Sr₃SiO₅ (P4/ncc, No. 130) / DFT-HSE06 / volume: 15 Å³ per atom [expt.: volume = 14.45 Å³/atom (diffraction)]
polarite (PdBi) / DFT-r2SCAN / volume: 21 Å³ per atom [expt.: volume = 20.90 Å³/atom (diffraction)]